First-principles data

Ca3La2C10 in Immm, orthorhombic by DFT-r2SCAN -> formation energy from the elements -0.19 eV/atom
(001)-oriented matlockite-type BiOCl surface by r2SCAN+rVV10 -> ionisation energy 7.77 eV
Ti2Ta2O9 in C2/m, monoclinic, temperature: 300 by DFT-HSE06 -> lattice thermal conductivity (LTC) along the highest-LTC direction, HSE06-BTE, 300 K 6.97 W m⁻¹ K⁻¹, Tr(κL)/3 of the isotope-pure crystal at 300 K from the phonon Boltzmann equation with HSE06 4.37 W m⁻¹ K⁻¹, proportion of heat-carrying phonon scattering due to 4-phonon interactions at 300 K (Peierls-Boltzmann equation, HSE06 hybrid functional) 16.4 %, phonon mean free path at 50% cumulative lattice thermal conductivity at 300 K (BTE, HSE06) 4.3 nm, lattice thermal conductivity κa at 300 K (Boltzmann transport, HSE06 hybrid functional) 1.71 W m⁻¹ K⁻¹, bb component of the lattice thermal conductivity tensor at 300 K (BTE with HSE06 force constants) 6.97 W m⁻¹ K⁻¹
PaRu3B in Pm-3m, cubic, gap: HSE06, wavelength: 365, period: 100, width: 30, height: 150 by Meep, on r2SCAN -> ER of the wire-grid polarizer (WGP) at 365 nm 47.7 dB, transmission of the wire grid at 365 nm 59 %
LaIn14As in P4/mmm, tetragonal by r2SCAN+rVV10 -> net spin moment 0.00 Bohr magnetons per atom
(0001)-oriented K2Na2Sn2Sb2IBr surface in R3m, rhombohedral by r2SCAN+rVV10 (remark: may be polar) -> surface energy γ 0.69 J/m²
PaMgCSb in P4/nmm, tetragonal by DFT-HSE06 -> theoretical smallest valence-to-conduction band separation at the same k-point 1.06 eV
ScNbO4 in P21212, orthorhombic by DFT-r2SCAN -> theoretical smallest valence-to-conduction band separation at the same k-point 3.02 eV [measured: ScNbO4 (monoclinic wolframite-type, P2/c): band gap = 4.8 eV (powder, UV-vis diffuse reflectance)]
Cd9Ga4Te11 in Pmm2, orthorhombic by r2SCAN+rVV10 -> ρ_calc 5.68 g/cm³, ΔE vs. competing phases 26 meV per atom, atomization energy per atom 2.58 eV/atom
BiSbTe3 in P2/m by DFT-HSE06 -> theoretical smallest valence-to-conduction band separation at the same k-point 0.64 eV
Li5Cu3Hf2Ti2O12 in C2, gap: HSE06, wavelength: 589, thickness: 500 by DFT-r2SCAN -> theoretical Kane parameter Ep for the transition across the lowest direct bandgap 0.33 eV
In2SeS2 in I41md, tetragonal, temperature: 300 by DFT-HSE06 -> Tr(κL)/3 of the isotope-pure crystal at 300 K from the phonon Boltzmann equation with HSE06 1.73 W m⁻¹ K⁻¹, proportion of heat-carrying phonon scattering due to 4-phonon interactions at 300 K (Peierls-Boltzmann equation, HSE06 hybrid functional) 34.7 %, phonon mean free path at 50% cumulative lattice thermal conductivity at 300 K (BTE, HSE06) 76.0 nm
TiPd5Au2 in P4/mmm, tetragonal by DFT-r2SCAN -> formation energy from the elements -0.40 eV/atom
LuScAl6 in Fm-3m, cubic, spin-orbit: if heavy by the Boltzmann equation for a metal (on r2SCAN's electron-phonon coupling, with PBEsol's spin-orbit correction) -> ρph(300 K) 6.67 μΩ-cm, ρph(300 K) along the best-conducting direction (r2SCAN, SOC-corrected where applicable) 6.67 μΩ-cm, ρ_max/ρ_min over directions (r2SCAN, SOC-corrected where applicable) 1.00, electron MFP at 300 K (r²SCAN, incl. SOC correction if any) 21.5 nm, r2SCAN Drude scattering time τ of electrons at 300 K, including any SOC correction 20.6 fs, r2SCAN resistivity of a square wire of width 8 nm at 300 K, including any spin-orbit correction 27.0 μΩ-cm
Mg2ZnN2 in I4/mmm by DFT-r2SCAN -> bulk elastic modulus 92 GPa
Hf3CO4 in Cmcm, temperature: 300, mass of: Hf, mass: 45.0 by Boltzmann equation in r2SCAN, with Hf's mass set to 45 -> directionally averaged κL at 300 K from the r2SCAN phonon BTE with one element's mass altered 17.27 W m⁻¹ K⁻¹, maximum directional κL at 300 K from the r2SCAN phonon Boltzmann transport equation with one element's mass modified 18.67 W m⁻¹ K⁻¹, smallest principal component of the lattice thermal conductivity tensor at 300 K from the Boltzmann transport equation with r²SCAN and a modified mass for one element 15.41 W m⁻¹ K⁻¹, ratio of maximum to minimum directional lattice thermal conductivity at 300 K from the Boltzmann transport equation with r2SCAN and an altered atomic mass for one element 1.21, isotopically pure average lattice thermal conductivity at 300 K (r2SCAN, BTE, one element's mass changed) 17.30 W m⁻¹ K⁻¹, average phonon linewidth-to-frequency ratio at 300 K from the r2SCAN Boltzmann transport equation with the mass of one element modified 1.10 %
(0001)-oriented MgNi3O7 surface in R-3, rhombohedral, treated as non-magnetic by DFT-r2SCAN -> surface energy γ 0.38 J/m²
Ru2Ir3 in R-3m, rhombohedral by DFT-r2SCAN -> net spin moment 0.00 Bohr magnetons per atom
GaVO2(OH)2 in C2/m, monoclinic by r2SCAN+rVV10 -> bulk elastic modulus 125 GPa
Nb2V4Si5 in Ibam, orthorhombic by DFT-r2SCAN -> formation energy from the elements -0.69 eV/atom
Zn2Ga2O5 in R3m by Kwant, on bands from HSE06 with spin-orbit coupling (remark: or more) -> zero-bias tunneling resistance 5 log₁₀ of Ω cm²
CaBi2Te4 in R-3m by r2SCAN+rVV10 -> bulk elastic modulus 31 GPa
Zn2Ni11O13 in Immm by r2SCAN+U -> formation energy from the elements -1.29 eV/atom
Ti2CH2 in P-3m1 by optB86b-vdW -> formation energy from the elements -0.81 eV/atom
Sc2O2Se in I4/mmm, tetragonal by HSEsol -> formation energy from the elements -3.17 eV/atom
NaTl3Cl4 in R3m, rhombohedral by r2SCAN+rVV10 -> ρ_calc 5.47 g/cm³, atomization energy per atom 3.05 eV/atom
Bi2In3O8 in C2/m by DFT-r2SCAN -> cell volume per atom 14.6 Å3/atom
MgB2S4 in Imma, orthorhombic by DFT-r2SCAN -> bulk elastic modulus 55 GPa
(001)-oriented beta-V2O5 surface in P21/m, monoclinic by r2SCAN+rVV10 -> surface energy γ 0.20 J/m²
ZnWMoO6 in P42nm, tetragonal by DFT-r2SCAN -> bulk elastic modulus 210 GPa
B22P4S3 in R-3m, rhombohedral by DFT-r2SCAN -> formation energy from the elements -0.32 eV/atom
Zn2GaPN4 in Pmn21, orthorhombic by DFT-HSE06 -> theoretical energy gap 3.64 eV